With r2SCAN+rVV10, we obtain for trigonal ordered HgSe0.5S0.5 (space group P3m1) an E_form of -0.20 eV/atom.
With isotropic Eliashberg theory in r2SCAN, we obtain for orthorhombic La5Zn2O2 (space group Ima2) a r2SCAN-based isotropic Migdal–Eliashberg critical temperature corrected for spin-orbit interaction where applicable of 0.7 K.
Calculations on the (100) surface of Y6C2N (space group C2/m) with r2SCAN yield a specific surface energy of 1.00 J/m2.
With Boltzmann equation in the hybrid HSE06+D3, we obtain for triclinic DyPSe4 (space group P-1) (remark: relaxed again to a c axis 16% shorter than its try's) a ratio of maximum to minimum directional lattice thermal conductivity at 300 K from the Boltzmann transport equation with HSE06 of 2.30, a relative coherence contribution to the lattice thermal conductivity at 300 K (BTE, HSE06) of 5.66 %, a mean relative phonon linewidth at 300 K (BTE, HSE06) of 1.62 %, a phonon thermal conductivity κ_ph at 300 K in the direction of poorest heat conduction, calculated with HSE06 of 0.96 W/(m·K) and an average lattice thermal conductivity at 300 K from the Boltzmann transport equation (HSE06) of 1.66 W/(m·K).
Calculations on zincblende zinc sulfide (space group F-43m) with r2SCAN yield a LTC in the direction of easiest heat flow at 300 K from the phonon Boltzmann equation at the r2SCAN level of 36.06 W/(m·K) and a r2SCAN isotope effect P = (κ_pure − κ_nat)/κ_nat on the lattice thermal conductivity at 300 K of 12.53 %.
Calculations on tetragonal Ag3Hg2In3Te8 (space group P-4) (temperature: 300, mass of: Hg, mass: 65.4) with Boltzmann equation in r2SCAN+rVV10, with Hg's mass set to 65.4 yield a four-phonon contribution to the total scattering rate of heat-carrying phonons at 300 K with one element's mass modified (BTE, r2SCAN) of 33.4 %, a κ-weighted median phonon MFP at 300 K with mass substitution on one element (Boltzmann transport, r2SCAN meta-GGA) of 52.5 nm, a κ_L along a at 300 K (BTE, r2SCAN, one element's mass modified) of 1.02 W/(m·K), a r2SCAN lattice thermal conductivity κ_lat in the b direction at 300 K from the Boltzmann transport equation with one element's mass altered of 1.02 W/(m·K) and a lattice thermal conductivity along the c axis at 300 K (BTE, r2SCAN, one element's mass modified) of 1.04 W/(m·K).
With r2SCAN, we obtain for the (001) face of tetragonal HfTa4Re5 (space group P4/mmm) a specific surface energy of 3.41 J/m2.
With r2SCAN, we obtain for orthorhombic VO (vanadium monoxide) (space group Pmmn) (remark: without LO-TO splitting) a maximum zone-center phonon frequency (no LO-TO splitting) of 479 cm^-1.
Calculations on tetragonal Ag2CdSiTe4 (space group I-4) (temperature: 300) with r2SCAN+rVV10 yield a LTC in the direction of easiest heat flow at 300 K from the phonon Boltzmann equation at the r2SCAN level of 0.79 W/(m·K), an average lattice thermal conductivity κ_L at 300 K without isotope scattering (Boltzmann transport equation, r2SCAN) of 0.78 W/(m·K), a 4-phonon to total scattering rate ratio for heat-carrying modes (phonon BTE, r2SCAN, 300 K) of 30.0 %, a phonon mean free path at 50% cumulative lattice thermal conductivity at 300 K (BTE, r2SCAN) of 37.5 nm, a κ_L along a at 300 K (BTE, r2SCAN) of 0.79 W/(m·K) and a κ_L along b at 300 K (r2SCAN, phonon BTE) of 0.79 W/(m·K).
With linear response in r2SCAN, we obtain for cubic Y3InN (space group Pm-3m) a λ of 0.21.
Calculations on Cu7Ag (space group Pmmm) with isotropic Eliashberg theory in r2SCAN yield an isotropic Migdal–Eliashberg critical temperature of 0.0 K.
Calculations on Ag2AlBS4 (space group I-4) with DD-RSH-CAM with spin-orbit coupling yield a theoretical band-gap energy of 3.69 eV.
Calculations on rhombohedral CsAuCd2 (space group R3m) with the Boltzmann equation for a metal (on r2SCAN's electron-phonon coupling, with PBEsol's spin-orbit correction) yield a r2SCAN electron mean free path at 300 K, including any spin-orbit correction of 8.1 nm, a phonon-limited electrical resistivity at 300 K (r2SCAN, including any spin-orbit correction) of 28.04 μΩ cm, a r2SCAN resistivity of a square wire of width 8 nm at 300 K, including any spin-orbit correction of 32.2 μΩ cm, an electron mean free time in the Drude model at 300 K of 8.9 fs, a resistivity anisotropy ρ_max/ρ_min (r2SCAN, with any spin-orbit correction) of 9.06 and a phonon-limited resistivity at 300 K along the most conductive direction (r2SCAN, with any spin-orbit correction) of 19.72 μΩ cm.
With HSE06, we obtain for Mg3Se2S (space group Cc) (temperature: 300) a HSE06 κ_ph(300 K) along the crystallographic c axis from the Peierls–Boltzmann equation of 13.10 W/(m·K).
Calculations on triclinic Cu5O2(AsO4)2 (space group P-1) with HSE06 yield an integrated molar absorption coefficient of the strongest IR line at the HSE06 level of 1141 km/mol per formula unit, a total IR intensity per unit volume (HSE06) of 39.30 km/mol per Å³, a fraction of the total IR intensity in the strongest line (HSE06) of 14 % and a highest zone-centre vibrational wavenumber from HSE06, excluding the LO shift of 933 cm^-1.
With r2SCAN+rVV10, we obtain for chalcopyrite ZnGeSb2 (space group I-42d) a bulk elastic modulus of 55 GPa.
Calculations on orthorhombic TaNb2Al (space group Cmmm) with r2SCAN yield a bulk elastic modulus of 166 GPa.
With MS2, we obtain for orthorhombic LiN (space group Immm) an E_form of -0.32 eV/atom.
Calculations on cubic Sr4Al6O12Se (space group I-43m) (temperature: 300) with Boltzmann equation in the hybrid HSE06 yield a mean relative phonon linewidth at 300 K (BTE, HSE06) of 3.54 %.
With Boltzmann equation in r2SCAN, with Sr's mass set to 40, we obtain for SrAl2O4 (space group P21) (temperature: 300, mass of: Sr, mass: 40.0) a relative coherence contribution to the lattice thermal conductivity at 300 K (BTE, r2SCAN, one element's mass changed) of 21.49 %, a four-phonon contribution to the total scattering rate of heat-carrying phonons at 300 K with one element's mass modified (BTE, r2SCAN) of 10.7 %, a κ-weighted median phonon MFP at 300 K with mass substitution on one element (Boltzmann transport, r2SCAN meta-GGA) of 30.1 nm, a κ_L along a at 300 K (BTE, r2SCAN, one element's mass modified) of 3.30 W/(m·K), a r2SCAN lattice thermal conductivity κ_lat in the b direction at 300 K from the Boltzmann transport equation with one element's mass altered of 2.78 W/(m·K) and a lattice thermal conductivity along the c axis at 300 K (BTE, r2SCAN, one element's mass modified) of 3.01 W/(m·K).
With r2SCAN, we obtain for the (331) face of cubic Cu7Al (space group Fm-3m) a specific surface energy of 1.77 J/m2.
Experiment gives LuVO4 (I41/amd) a thermal conductivity of 8 W/(m K) (single crystal, along c, undoped, approximate literature average). With PBEsol, we obtain for zircon-type lutetium orthovanadate (temperature: 300, grain: 20) a κ_L in the highest-conductivity direction (BTE, PBEsol, 300 K) of 7.04 W/(m·K), an average κ_L at 300 K without isotope scattering (PBEsol, phonon BTE) of 6.19 W/(m·K), a PBEsol-BTE ratio of four-phonon to total scattering for heat-transporting modes at T = 300 K of 7.3 %, a phonon mean free path at 50% cumulative lattice thermal conductivity at 300 K (BTE, PBEsol) of 24.1 nm, a phonon thermal conductivity in the a direction at 300 K from the BTE with PBEsol force constants of 5.76 W/(m·K) and a PBEsol phonon thermal conductivity in the b direction at 300 K from Boltzmann transport theory of 5.76 W/(m·K).
With r2SCAN, we obtain for the (101) surface of La3Al2 (space group Imm2) a specific surface energy of 0.99 J/m2.
With r2SCAN, we obtain for orthorhombic MgFeC2 (space group Amm2) a highest magnetic moment on any atom of 1.92 μ_B, a magnetization of 0.00 T and a min(E_non-FM) − E_FM of -18 meV per magnetic atom.
With r2SCAN, we obtain for cubic Zr3AlC4 (space group Pm-3m) an E_form of -0.49 eV/atom.
Calculations on cubic AuCdSn (space group F-43m) with r2SCAN yield a ρ_ph(300 K) along the best-conducting direction (r2SCAN) of 9.06 μΩ cm.
Calculations on Mg30ZnSnO32 (space group P4/mmm) with r2SCAN+U yield a volume per atom of 9.6 Å³ per atom.
With r2SCAN, we obtain for orthorhombic WMn2B4 (space group Immm) a density of 9.37 g cm⁻³, an E_compound − E_competing phases of 37 meV/atom, a cohesive energy per atom of 5.99 eV/atom and a DOS at the Fermi level of 0.30 per eV per atom.
Calculations on tetragonal Al2BiSb (space group P-4m2) (temperature: 300, mass of: Al, mass: 45.4) with Boltzmann equation in r2SCAN+rVV10, with Al's mass set to 45.4 yield a relative coherence contribution to the lattice thermal conductivity at 300 K (BTE, r2SCAN, one element's mass changed) of 0.00 %, a four-phonon contribution to the total scattering rate of heat-carrying phonons at 300 K with one element's mass modified (BTE, r2SCAN) of 21.0 %, a κ-weighted median phonon MFP at 300 K with mass substitution on one element (Boltzmann transport, r2SCAN meta-GGA) of 345.1 nm, a κ_L along a at 300 K (BTE, r2SCAN, one element's mass modified) of 26.01 W/(m·K), a r2SCAN lattice thermal conductivity κ_lat in the b direction at 300 K from the Boltzmann transport equation with one element's mass altered of 26.01 W/(m·K) and a lattice thermal conductivity along the c axis at 300 K (BTE, r2SCAN, one element's mass modified) of 20.46 W/(m·K).
With r2SCAN, we obtain for triclinic Ca5Mo2N7 (space group P-1) a theoretical minimum direct energy gap of 1.48 eV.
Experimentally, As2S3 (P21/c) has a volume of 23.38 Å³/atom (diffraction). Calculations on orpiment (arsenic trisulfide) (space group P2_1/c) with r2SCAN+rVV10 yield a volume per atom of 23.6 Å³ per atom.
Calculations on monoclinic Ba3Sb2S7 (space group C2/c) with r2SCAN+rVV10 yield a magnetic moment per atom of 0.00 μ_B/atom.